Calculated properties

With r2SCAN, we obtain for thortveitite-type thulium disilicate a cell volume per atom of 12.6 A^3/atom. Measurements on it find a volume of 12.69 Å³/atom (293 K, diffraction).
Calculations on CaTe3O8 (space group C2/c) with r2SCAN+rVV10 yield a cell volume per atom of 13.2 A^3/atom. In experiments on CaTe3O8 (C2/c), the volume is 13.37 Å³/atom (diffraction).